Simulation summary

We ran LDA on Cd8S6TeSe (space group Pm) and found that its volume per atom is 25.8 Å³ per atom.

When Ga2Zn2Pt2Sc (space group R-3m) is calculated with r2SCAN, the density of electronic states g(E) within roughly 0.2 eV on either side of the Fermi level is 0.350 states/eV per atom.

When Pd4S (space group P-42_1c) is calculated with mBEEF, the formation energy from the elements is -0.18 eV per atom. In experiments on it, the formation enthalpy is -67 kJ/mol, or -0.139 eV/atom (298 K).

We ran r2SCAN on RuLaSr2O6 (space group P-1) (remark: not the ground state) and found that its largest atomic spin magnetic moment is 1.832 μ_B.

We ran r2SCAN+D3(BJ)-ATM on ScLuSe2O6F2 (space group Pm) and found that its ε∞ (isotropic average) is 3.082 and its direction-averaged n(0) is 1.756.

We ran PET-OMat-S+D3(BJ) (machine-learned potential) on Mg2CdZnO4 (space group P-4m2) and found that its compression modulus is 117 GPa.

When Mo3TiSe2Te6 (space group P3m1) (-1% uniaxial strain along [1-100]) is calculated with r2SCAN+rVV10, the lowest zone-center optical phonon frequency (negative if imaginary) is 14.32 cm-1.

We ran HSE06 on InNi4Sb (space group C2/m) (on the lattice of Ni4AgSb) (remark: doubtful: the k-mesh, or the interpolation on it, may be too coarse) and found that its density of electronic states g(E) within roughly 0.2 eV on either side of the Fermi level is 0.390 states/eV per atom.

When Nd2Ru2GeSi (space group P4mm) (at 4 GPa) is calculated with r2SCAN (remark: doubtful: the cell isn't fully relaxed), the net magnetic moment μ is 1.24 μB/atom.

When GaNi2Co (space group P4/mmm) (-2% uniaxial strain along [001]) is calculated with r2SCAN, the net magnetic moment μ is 0.54 μB/atom.

We ran WC on W2NbTa3C3 (space group P3m1) and found that its density of electronic states g(E) within roughly 0.2 eV on either side of the Fermi level is 0.356 states/eV per atom.

We ran vdW-DF2 on Ta3S2 (space group I4/mmm) and found that its volume per atom is 19.7 Å³ per atom. In experiments on Ta3S2 (Aem2), the volume is 18.05 Å³/atom (diffraction).

We ran PBEsol on NiGaAs (space group P4/nmm) and found that its volume per atom is 15.0 Å³ per atom.

When Pb3GeSi10 (space group R3m) is calculated with HSE06 (remark: doubtful: it includes the strain energy of another functional's geometry), the formation energy from the elements is 0.27 eV per atom.

We ran PET-OMAD-S (machine-learned potential) on BaPtGa3 (space group I4mm) and found that its lowest zone-center optical phonon frequency (negative if imaginary) is 71.03 cm-1.

We ran PET-MAD-S 1.6 (machine-learned potential) on CuTe2S (space group Cm) (remark: without LO-TO splitting) and found that its highest Γ-point phonon frequency is 287 cm-1.

When ordered W1.5Mo0.5SiC3 (space group P3m1) is calculated with MACE-MPA-0 (machine-learned potential), the formation energy from the elements is 0.25 eV per atom.

When Si4C3Ge (space group I-42m) (-0.8% uniaxial strain along [001]) is calculated with PBEsol on HSE06 bands with spin–orbit coupling (remark: doubtful), the mean mobility of electrons over crystal directions at 300 K is 2544 cm²/(V s), the electron mobility along the stress direction at 300 K is 1679 cm²/(V s), the μn (⊥ stress, avg., 300 K) is 2976 cm²/(V s), the Tr(μh)/3 at T = 300 K is 207.2 cm²/(V s), the μp (∥ stress, 300 K) is 162.6 cm²/(V s) and the average hole mobility perpendicular to the stress at 300 K is 229.5 cm²/(V s).

When Al2Ti6C (space group P4/mmm) is calculated with HSE06, the volume per atom is 15.3 Å³ per atom.

We ran r2SCAN+D3(BJ) on β-GaS (space group P63/mmc) (+1.12% shear strain between [1-100] and [11-20]) (remark: without LO-TO splitting) and found that its highest Γ-point phonon frequency is 367 cm-1. When unstrained GaS (layered hexagonal, P63/mmc) is measured, the highest zone-centre phonon is 359 cm⁻¹ (Raman spectroscopy).

When ordered Sr2Sb0.5As0.5 (space group Cmcm) is calculated with HSEsol, the volume per atom is 34.2 Å³ per atom.

When YFI2 (space group P6_3/mmc) (+1.5% biaxial strain in the (11-20) plane) is calculated with r2SCAN+D3(BJ)-ATM, the E_strained − E_unstrained is 1.889 meV/atom and the avg. in-plane stress (+ = tension) is 0.679 GPa.

We ran r2SCAN+D3(BJ) on CuNa2As (space group Cmcm) and found that its formation energy from the elements is -0.47 eV per atom.

We ran r2SCAN on PbCuSr2Te4 (space group P2/m) and found that its lowest zone-center optical phonon frequency (negative if imaginary) is 16.13 cm-1.

We ran HSE06 on HfCd2O4 (space group C2/m) (+0.75% biaxial strain in the (001) plane) and found that its length of lattice vector a is 11.48 Å, its lattice constant b is 3.334 Å, its lattice parameter c is 5.673 Å, its density ρ is 7.748 g/cc, its mean nearest-neighbour distance is 2.093 Å and its distance from oxygen to the closest atom in its first coordination shell is 2.065 Å.

When VO (space group P4/nmm) is calculated with PBEsol, the length of lattice vector a is 2.797 Å, the lattice parameter c is 4.436 Å, the density ρ is 6.405 g/cc and the mean nearest-neighbour distance is 2.037 Å. Experimentally, VO (Fm-3m) has a density of 5.76 g/cm³ (288 to 298 K).

We ran SCAN on GaLu3N (space group Pm-3m) (on the lattice of Sc3GaN) and found that its density of electronic states g(E) within roughly 0.2 eV on either side of the Fermi level is 0.286 states/eV per atom.

We ran r2SCAN on AgIrY2C (space group P4/mmm) and found that its density of electronic states g(E) within roughly 0.4 eV on either side of the Fermi level is 0.318 states/eV per atom and its maximum zone-centre phonon frequency ω_max of the modelled cell is 973.7 cm-1.

When Au2IrRu (space group I-4m2) is calculated with r2SCAN, the lowest zone-center optical phonon frequency (negative if imaginary) is 111.4 cm-1.

When HgCa2O3 (space group R-3m) is calculated with WC, the volume per atom is 15.6 Å³ per atom.

We ran MACE-MPA-0 (machine-learned potential) on GaTiB (space group P-6m2) (+1% biaxial strain in the (0001) plane) and found that its volume per atom is 12.4 Å³ per atom.

When Cd4Mg2S3Se3 (space group P3m1) (+2% biaxial strain in the (0001) plane, other dimensions held) is calculated with r2SCAN0, the theoretical E_gap is 2.94 eV.